rev-vdW-DF2 gives W2Se3Te (space group P3m1) (+1.2% uniaxial strain along [1-100]) a lattice parameter along the a axis of 3.388 Å, a c-axis length of 13.31 Å, a calculated density of 9.253 g cm⁻³, an average nearest-neighbor distance ⟨dNN⟩ of 2.582 Å, a shortest bond length from W to its first coordination sphere of 2.549 Å and a longest W–neighbour distance in the first coordination sphere of 2.727 Å.
DFT-PBE predicts that Mn3CrO8 (space group C2/m) has a lattice parameter along the a axis of 8.872 Å, a unit-cell parameter b of 5.768 Å, a c-axis length of 4.432 Å, a calculated density of 5.049 g cm⁻³, an average nearest-neighbor distance ⟨dNN⟩ of 1.892 Å and a lattice parameter β (conventional cell) of 90.02 °.
rev-vdW-DF2 gives B2NP (space group P3m1) a lattice parameter along the a axis of 2.792 Å, a c-axis length of 19.02 Å, a calculated density of 2.583 g cm⁻³ and an average nearest-neighbor distance ⟨dNN⟩ of 1.705 Å.
DFT-PBE predicts that ordered Ge1.5Si1.5N4 (space group P-6) (at 15 gigapascals) has a lattice parameter along the a axis of 7.698 Å, a c-axis length of 2.956 Å, a calculated density of 4.534 g cm⁻³, an average nearest-neighbor distance ⟨dNN⟩ of 1.741 Å, a shortest bond length from Si to its first coordination sphere of 1.709 Å and a longest Si–neighbour distance in the first coordination sphere of 1.729 Å.
DFT-r2SCAN predicts that LuYAl2O6 (space group R32) (at 3 GPa) has a lattice parameter along the a axis of 5.223 Å, a c-axis length of 12.51 Å, a calculated density of 6.974 g cm⁻³, an average nearest-neighbor distance ⟨dNN⟩ of 1.943 Å, a shortest bond length from Al to its first coordination sphere of 1.873 Å and a longest Al–neighbour distance in the first coordination sphere of 1.880 Å.
DFT-PBE gives Zn5Ge (space group R32) (+2.25% biaxial strain in the (0001) plane) a lattice parameter along the a axis of 4.593 Å, a c-axis length of 16.66 Å, a calculated density of 6.540 g cm⁻³, an average nearest-neighbor distance ⟨dNN⟩ of 2.659 Å, a shortest bond length from Ge to its first coordination sphere of 2.700 Å and a longest Ge–neighbour distance in the first coordination sphere of 2.700 Å.
DFT-PBE predicts that Pb4SSe2Te (space group R3m) (ε_biax = +1% in the (0001) plane) has a lattice parameter along the a axis of 4.463 Å, a c-axis length of 42.88 Å, a calculated density of 7.720 g cm⁻³, an average nearest-neighbor distance ⟨dNN⟩ of 3.107 Å, a shortest bond length from Se to its first coordination sphere of 3.112 Å and a longest Se–neighbour distance in the first coordination sphere of 3.131 Å.
DFT-PBEsol predicts that Ca4BiAs (space group I4mm) (at 1.5 GPa) has a lattice parameter along the a axis of 4.581 Å, a c-axis length of 16.16 Å, a calculated density of 4.349 g cm⁻³, an average nearest-neighbor distance ⟨dNN⟩ of 3.041 Å, a shortest bond length from Ca to its first coordination sphere of 2.979 Å and a longest Ca–neighbour distance in the first coordination sphere of 3.818 Å.
PBE+D3(BJ) predicts that SnGeSe4 (space group P2/m) (+2% uniaxial strain along [001]) has a lattice parameter along the a axis of 5.856 Å, a unit-cell parameter b of 3.708 Å, a c-axis length of 6.595 Å, a calculated density of 5.883 g cm⁻³, an average nearest-neighbor distance ⟨dNN⟩ of 2.629 Å and a shortest bond length from Ge to its first coordination sphere of 2.602 Å.
DFT-PBE gives thortveitite-type Y2Si2O7 (ε_[001] = +1.6%, uniaxial) a lattice parameter along the a axis of 6.889 Å, a unit-cell parameter b of 9.005 Å, a c-axis length of 4.858 Å, a calculated density of 3.899 g cm⁻³, an average nearest-neighbor distance ⟨dNN⟩ of 1.757 Å and a shortest bond length from O to its first coordination sphere of 1.642 Å. In experiments on Y2Si2O7 (C2/m), a = 6.875, b = 8.97, c = 4.721 Å (powder diffraction, on the paper's own axes). In experiments on unstrained Y2Si2O7 (keiviite, monoclinic, thortveitite group, C2/m), the density is 4.05 g/cm³.
DFT-PBE gives Si2CO6 (space group C2) (ε_[010] = -1%, uniaxial) a lattice parameter along the a axis of 7.682 Å, a unit-cell parameter b of 4.831 Å, a c-axis length of 5.161 Å, a calculated density of 2.847 g cm⁻³, an average nearest-neighbor distance ⟨dNN⟩ of 1.494 Å and a shortest bond length from O to its first coordination sphere of 1.395 Å.
PBE+D3(BJ) predicts that WSe3 (space group P4/mbm) has a lattice parameter along the a axis of 11.80 Å, a c-axis length of 3.851 Å, a calculated density of 5.210 g cm⁻³, an average nearest-neighbor distance ⟨dNN⟩ of 2.310 Å, a shortest bond length from Se to its first coordination sphere of 2.267 Å and a longest Se–neighbour distance in the first coordination sphere of 2.437 Å.
DFT-PBE predicts that ordered Sn0.5Ge0.5Se (space group R-3m) (ε_biax = -2.4% in the (0001) plane) has a lattice parameter along the a axis of 4.040 Å, a c-axis length of 20.82 Å, a calculated density of 5.912 g cm⁻³, an average nearest-neighbor distance ⟨dNN⟩ of 2.871 Å, a shortest bond length from Sn to its first coordination sphere of 2.985 Å and a longest Sn–neighbour distance in the first coordination sphere of 2.985 Å.
DFT-PBE predicts that CuBaF4 (space group Cmc2_1) (ε_biax = +1.5% in the (001) plane) has a lattice parameter along the a axis of 4.363 Å, a unit-cell parameter b of 14.86 Å, a c-axis length of 5.703 Å, a calculated density of 4.973 g cm⁻³, an average nearest-neighbor distance ⟨dNN⟩ of 2.127 Å and a shortest bond length from Cu to its first coordination sphere of 1.978 Å. As measured, CuBaF4 (Cmc21) has a = 4.476, b = 13.972, c = 5.551 Å (diffraction, on the paper's own axes).
PBE+U predicts that FeCrP2O8 (space group P2_1/m) has a lattice parameter along the a axis of 4.826 Å, a unit-cell parameter b of 5.812 Å, a c-axis length of 9.934 Å and a lattice parameter β (conventional cell) of 91.20 °.
DFT-PBEsol gives TiHf4CN4 (space group R3m) (ε_biax = -1.5% in the (0001) plane) a lattice parameter along the a axis of 3.118 Å, a c-axis length of 38.94 Å, a calculated density of 12.61 g cm⁻³, an average nearest-neighbor distance ⟨dNN⟩ of 2.207 Å, a shortest bond length from Hf to its first coordination sphere of 2.211 Å and a longest Hf–neighbour distance in the first coordination sphere of 2.265 Å.
DFT-PBEsol predicts that PtPdSi2 (space group Pmn21) has a lattice parameter along the a axis of 3.559 Å, a unit-cell parameter b of 5.544 Å, a c-axis length of 5.967 Å, a calculated density of 10.09 g cm⁻³, an average nearest-neighbor distance ⟨dNN⟩ of 2.423 Å and a shortest bond length from Pt to its first coordination sphere of 2.432 Å.
DFT-PBE gives Al2GaMn2Ge (space group P4mm) a lattice parameter along the a axis of 3.860 Å, a c-axis length of 6.028 Å, a calculated density of 5.662 g cm⁻³ and an average nearest-neighbor distance ⟨dNN⟩ of 2.556 Å.
DFT-PBEsol gives ordered Cd0.5Zn0.5S (space group P3m1) (ε_[0001] = +1%, uniaxial) a lattice parameter along the a axis of 3.920 Å, a c-axis length of 19.75 Å, a calculated density of 4.585 g cm⁻³, an average nearest-neighbor distance ⟨dNN⟩ of 2.386 Å, a shortest bond length from Zn to its first coordination sphere of 2.321 Å and a longest Zn–neighbour distance in the first coordination sphere of 2.378 Å.
DFT-r2SCAN predicts that K2Te (space group Fm-3m) has a lattice parameter along the a axis of 8.184 Å, a calculated density of 2.494 g cm⁻³ and an average nearest-neighbor distance ⟨dNN⟩ of 3.544 Å. In the lab, it shows a = 8.152 Å (antifluorite) and a density of 2.52 g/cm³ (fluorite, pycnometric).
DFT-PBEsol predicts that AgW6 (space group Fmmm) (ε_biax = -0.8% in the (100) plane) has a lattice parameter along the a axis of 3.180 Å, a unit-cell parameter b of 4.401 Å, a c-axis length of 31.46 Å, a calculated density of 18.27 g cm⁻³, an average nearest-neighbor distance ⟨dNN⟩ of 2.709 Å and a shortest bond length from Ag to its first coordination sphere of 2.715 Å.
DFT-PBE predicts that Al2BiLuO6 (space group P4/mmm) (at 2.5 gigapascals) has a lattice parameter along the a axis of 5.267 Å, a c-axis length of 3.713 Å, a calculated density of 8.607 g cm⁻³, an average nearest-neighbor distance ⟨dNN⟩ of 2.010 Å, a shortest bond length from O to its first coordination sphere of 1.857 Å and a longest O–neighbour distance in the first coordination sphere of 1.863 Å.
DFT-PBE gives CoCdK2P2 (space group Cmce) a lattice parameter along the a axis of 12.09 Å, a unit-cell parameter b of 15.57 Å and a c-axis length of 6.090 Å.
DFT-PBE gives Sr2HfSnO6 (space group C2/m) a lattice parameter along the a axis of 10.03 Å, a unit-cell parameter b of 5.807 Å, a c-axis length of 5.826 Å, a calculated density of 6.829 g cm⁻³, an average nearest-neighbor distance ⟨dNN⟩ of 2.171 Å and a lattice parameter β (conventional cell) of 125.5 °.
PBE+U gives K2VW5O18 (space group Cmmm) a lattice parameter along the a axis of 7.491 Å, a unit-cell parameter b of 12.91 Å and a c-axis length of 7.730 Å.
DFT-PBE gives layered hexagonal AlN a lattice parameter along the a axis of 3.312 Å, a c-axis length of 4.187 Å, a calculated density of 3.422 g cm⁻³, an average nearest-neighbor distance ⟨dNN⟩ of 1.912 Å and a minimum nearest-neighbour distance for Al of 1.912 Å. Measurements on AlN (phase not stated) find a density of 3.26 g/cm³ (298 K, hexagonal).
PBE+D3(BJ) gives ordered InSe0.5S0.5 (space group P-6m2) (ε_biax = -0.8% in the (0001) plane) a lattice parameter along the a axis of 3.913 Å, a c-axis length of 16.50 Å, a calculated density of 5.170 g cm⁻³, an average nearest-neighbor distance ⟨dNN⟩ of 2.585 Å, a shortest bond length from In to its first coordination sphere of 2.540 Å and a longest In–neighbour distance in the first coordination sphere of 2.789 Å.
DFT-PBEsol predicts that ZnMgGe2O6 (space group R3) (ε_[0001] = -0.8%, uniaxial) has a lattice parameter along the a axis of 4.984 Å, a c-axis length of 13.72 Å, a calculated density of 5.584 g cm⁻³, an average nearest-neighbor distance ⟨dNN⟩ of 1.908 Å, a shortest bond length from Zn to its first coordination sphere of 1.988 Å and a longest Zn–neighbour distance in the first coordination sphere of 1.988 Å.
DFT-PBEsol gives SnSiO4 (space group C2) (+2% uniaxial strain along [001]) a lattice parameter along the a axis of 5.268 Å, a unit-cell parameter b of 9.232 Å, a c-axis length of 9.085 Å, a calculated density of 3.169 g cm⁻³, an average nearest-neighbor distance ⟨dNN⟩ of 1.701 Å and a shortest bond length from Sn to its first coordination sphere of 1.920 Å.
DFT-PBE predicts that GeSi5C6 (space group P3m1) (ε_biax = -3% in the (0001) plane) has a lattice parameter along the a axis of 3.028 Å, a c-axis length of 15.42 Å, a calculated density of 3.865 g cm⁻³, an average nearest-neighbor distance ⟨dNN⟩ of 1.868 Å, a shortest bond length from C to its first coordination sphere of 1.862 Å and a longest C–neighbour distance in the first coordination sphere of 1.993 Å.
DFT-PBEsol predicts that 27R-SiC (space group R3m) (+1% biaxial strain in the (0001) plane) has a lattice parameter along the a axis of 3.111 Å, a c-axis length of 67.90 Å, a calculated density of 3.159 g cm⁻³, an average nearest-neighbor distance ⟨dNN⟩ of 1.895 Å, a shortest bond length from Si to its first coordination sphere of 1.892 Å and a longest Si–neighbour distance in the first coordination sphere of 1.901 Å. When unstrained SiC (27R, R3m) is measured, a = 3.079, c = 67.996 Å and the density is 3.21 g/cm³.
DFT-r2SCAN gives AlSc5N6 (space group C2/m) (ε_[100] = +2.25%, uniaxial) a lattice parameter along the a axis of 16.66 Å, a unit-cell parameter b of 3.134 Å, a c-axis length of 5.440 Å, a calculated density of 4.177 g cm⁻³, an average nearest-neighbor distance ⟨dNN⟩ of 2.193 Å and a shortest bond length from Sc to its first coordination sphere of 2.201 Å.